PET-OMAD-S (machine-learned potential) run on BaAlGa (space group P-6m2) finished: shear modulus (Hill average) = 22.19 GPa, Young's modulus (Hill average) = 54.90 GPa, elastic constant C11 = 73.04 GPa, elastic constant C12 = 24.32 GPa, elastic constant C13 = 19.18 GPa, elastic constant C33 = 49.11 GPa
PET-OMAD-S (machine-learned potential) run on NbV2B6 (space group R-3m) finished: shear modulus (Hill average) = 201.7 GPa, Young's modulus (Hill average) = 478.1 GPa, highest zone-centre vibration of the computed cell = 935.3 cm⁻¹, energy of mixing from NbB2 and VB2 in the P6/mmm structure = 34.55 meV/atom, Poisson's ratio (Hill average) = 0.185, longitudinal speed of sound in a polycrystal = 9.457 km/s
GGA-PBEsol run on Na2HgO2 (space group I4/mmm) finished: shear modulus (Hill average) = 23.66 GPa, Young's modulus (Hill average) = 60.79 GPa, elastic constant C11 = 75.57 GPa, elastic constant C12 = 18.77 GPa, elastic constant C13 = 23.16 GPa
GGA-PBEsol run on AlB2-type tantalum diboride finished: shear modulus (Hill average) = 216.7 GPa, Young's modulus (Hill average) = 530.2 GPa, elastic constant C11 = 633.4 GPa, elastic constant C12 = 142.9 GPa, elastic constant C13 = 213.0 GPa, elastic constant C33 = 478.9 GPa; vs experimental value: shear modulus 228 GPa (powder), Young's modulus 551 GPa
PET-OMAD-S (machine-learned potential) run on NiAsSe (space group P213) finished: shear modulus (Hill average) = 55.69 GPa, Young's modulus (Hill average) = 143.3 GPa, elastic constant C11 = 200.6 GPa, elastic constant C12 = 67.58 GPa, elastic constant C44 = 49.46 GPa, Poisson's ratio (Hill average) = 0.287
GGA-PBEsol run on ordered Cs0.25Rb0.75Cl (space group Pm-3m) finished: shear modulus (Hill average) = 7.80 GPa, Young's modulus (Hill average) = 20.14 GPa, highest zone-centre vibration of the computed cell = 139.2 cm⁻¹, energy of mixing from RbCl and CsCl in the Fm-3m structure = 9.208 meV/atom, Poisson's ratio (Hill average) = 0.290, longitudinal speed of sound in a polycrystal = 2.970 km/s
PET-OMAD-S (machine-learned potential) run on Pd2Si (space group Fm-3m) finished: shear modulus (Hill average) = 34.82 GPa, Young's modulus (Hill average) = 97.93 GPa, Poisson's ratio (Hill average) = 0.406, longitudinal speed of sound in a polycrystal = 4.983 km/s, transverse speed of sound in a polycrystal = 1.982 km/s, elastic Debye temperature = 270.8 K; vs experimental value: Pd2Si (P-62m): Debye temperature 337 K (calorimetric, low-temperature specific heat)
GGA-PBE run on ordered SrTe0.5Se0.5 (space group P4/mmm) finished: shear modulus (Hill average) = 23.08 GPa, Young's modulus (Hill average) = 57.04 GPa, highest zone-centre vibration of the computed cell = 144.2 cm⁻¹, energy of mixing from SrSe and SrTe in the Fm-3m structure = 38.35 meV/atom, Poisson's ratio (Hill average) = 0.235, longitudinal speed of sound in a polycrystal = 3.823 km/s